{"compound": "La3CuO2S3", "space_group": "#62", "method": "DFT-PBE", "lattice parameter along the a axis [angstrom]": 14.088, "length of lattice vector b [angstrom]": 3.944, "lattice parameter c [angstrom]": 12.582, "experiment": "a = 14.032, b = 3.934, c = 12.521 Å (diffraction, on the paper's own axes)"}
{"compound": "intermetallic CeCoIn5", "space_group": "#123", "method": "LAK", "ΔE_f [eV/atom]": -0.30}
{"compound": "Pb3(B3O7)(NO3)", "space_group": "#62", "method": "r2SCAN+rVV10, corrected for spin-orbit coupling", "ΔE_f [eV/atom]": -1.72}
{"compound": "InPS4", "space_group": "#82", "method": "r2SCANh", "ΔE_f [eV/atom]": -0.51}
{"compound": "beta-SrCN2", "method": "r2SCAN0", "calculated smallest direct gap [eV]": 6.23}
{"compound": "η-TiNi3", "method": "r2SCAN+D4", "ΔE_f [eV/atom]": -0.46, "experiment": "formation enthalpy = -168.8 kJ/mol (298 K, direct synthesis calorimetry)"}
{"compound": "NbI5 (niobium iodide)", "space_group": "#2", "method": "PBE0", "calculated energy band gap [eV]": 2.39, "experiment": "NbI5 (phase not stated): band gap = 1.0 eV"}
{"compound": "zincblende AgI", "method": "DFT-PBE", "calculated energy band gap [eV]": 1.34, "experiment": "band gap = 2.8 eV (zincblende)"}